When Zr2MgO5 (Cmcm) is calculated with PET-MAD-S 1.6 (machine-learned potential), the isotropic shear modulus μ (Hill approximation) is 62.93 GPa, the polycrystalline Young's modulus (Hill) is 165.8 GPa, the ν_VRH is 0.317, the polycrystalline P-wave velocity is 7.289 km s⁻¹, the shear sound speed (polycrystalline) is 3.772 km s⁻¹ and the elastic Debye temperature θ_D is 528.5 K.
We ran r²SCAN+D3(BJ) on CsHS (I4/m) (remark: without LO-TO splitting) and found that its ω_max(Γ) is 2530 cm⁻¹.
We ran SevenNet-l3i5 (machine-learned potential) on Sr2PdO4 (Cmmm) and found that its isotropic shear modulus μ (Hill approximation) is 41.47 GPa, its polycrystalline Young's modulus (Hill) is 106.8 GPa, its ν_VRH is 0.288, its polycrystalline P-wave velocity is 5.420 km s⁻¹, its shear sound speed (polycrystalline) is 2.959 km s⁻¹ and its elastic Debye temperature θ_D is 379.8 K.
We ran PET-OMat-S (machine-learned potential) on TiBaN2 (P4/nmm) and found that its lowest optical phonon frequency at Γ (imaginary shown as negative) is 79.21 cm⁻¹, its average κ_L at room temperature is 6.546 W/m-K, its phonon thermal conductivity κ_ph in the plane normal to c at room temperature is 7.563 W/m-K, its lattice thermal conductivity κ_L along c at room temperature is 4.513 W/m-K and its average lattice thermal conductivity of the isotopically pure crystal at room temperature is 6.583 W/m-K.
We ran GGA-PBEsol on Zr2TaC3 (Immm) and found that its DOS within ~0.2 eV of E_F is 0.248 states/eV per atom, its direction-averaged Drude plasma frequency is 5.440 eV and its direction-averaged resistivity scaling figure of merit (ρ_0λ) is 12.35 10⁻¹⁶ Ω m².
When LiHfPtGa (F-43m) is calculated with r2SCAN meta-GGA, the CBM effective mass is 1.73 m_e.
We ran HSE06 hybrid DFT on Al2In3As5 (I-4m2) (with the lattice vectors of In3Al2P5) and found that its theoretical electronic band gap is 1.63 eV.
We ran r2SCAN meta-GGA on HgLi2SiTe4 (I-42m) and found that its cell volume per atom is 30.6 Å³/atom.
We ran MACE-MPA-0 (machine-learned potential) on Cu3S2 (R32) (remark: without LO-TO splitting) and found that its ω_max(Γ) is 278 cm⁻¹.
We ran DFT-LDA on LaAsO3 (R3m) and found that its isotropic shear modulus μ (Hill approximation) is 12.18 GPa, its polycrystalline Young's modulus (Hill) is 33.69 GPa, its c11 is 141.4 GPa, its c12 is 110.6 GPa and its c13 is 40.35 GPa.
When CdNaCs2F6 (Fm-3m) (4 GPa) is calculated with r2SCAN meta-GGA, the cell volume per atom is 16.4 Å³/atom.
We ran rVV10 on bcc SF6 (Im-3m) (at 4 GPa) (remark: doubtful: two programs disagree under rVV10) and found that its cell volume per atom is 11.9 Å³/atom. In the lab, SF6 (C2/m) at ambient pressure shows a volume of 12.64 Å³/atom (diffraction).
When HfZnN2 (P3m1) is calculated with GGA-PBEsol, the lowest optical phonon frequency at Γ (imaginary shown as negative) is 92.10 cm⁻¹, the average κ_L at room temperature is 10.32 W/m-K, the phonon thermal conductivity κ_ph in the plane normal to c at room temperature is 11.15 W/m-K, the lattice thermal conductivity κ_L along c at room temperature is 8.662 W/m-K and the average lattice thermal conductivity of the isotopically pure crystal at room temperature is 10.48 W/m-K.
We ran GGA-PBEsol on Co2Ni3Ag (P4/mmm) (+1.5% biaxial strain in the (001) plane, other dimensions held) (remark: without LO-TO splitting) and found that its ω_max(Γ) is 264 cm⁻¹.
We ran HSE06+D3(BJ) on NbW3S2Se6 (P3m1) and found that its ΔH_f is -0.79 eV per atom.
When As4Se3Te3 (Cm) (biaxial ε_∥ = -3%, (100) plane) is calculated with rVV10 (remark: without LO-TO splitting), the ω_max(Γ) is 223 cm⁻¹.
When Ti2Sn (P63/mmc) (+3% biaxial strain in the (0001) plane) is calculated with HSE12 (remark: without LO-TO splitting), the ω_max(Γ) is 308 cm⁻¹.
When SbBr3 (P-1) (4 GPa) is calculated with rVV10, the cell volume per atom is 29.2 Å³/atom. In the lab, SbBr3 (P212121) at ambient pressure shows a volume of 34.39 Å³/atom (diffraction).
We ran HSE06 hybrid DFT on InCuSb (Fmmm) and found that its theoretical electronic band gap is 0.00 eV.
When NbNaOCl4 (C2) is calculated with BEEF-vdW, the cell volume per atom is 25.5 Å³/atom.
When α-Ta2C (P-3m1) (+1.6% biaxial strain in the (11-20) plane) is calculated with MACE-MPA-0 (machine-learned potential), the lowest optical phonon frequency at Γ (imaginary shown as negative) is 102.5 cm⁻¹.
When SnInAu8Pd2 (P-1) is calculated with SevenNet-l3i5 (machine-learned potential), the ΔH_f is -0.15 eV per atom.
When RhV (Pm-3m) (with the lattice vectors of VCo) is calculated with PBEsol+SOC, the net magnetic moment μ is 0.65 Bohr magnetons per atom.
When SbN9 (R-3) (at 6 GPa) is calculated with PET-OMat-S+D3(BJ) (machine-learned potential), the cell volume per atom is 12.1 Å³/atom.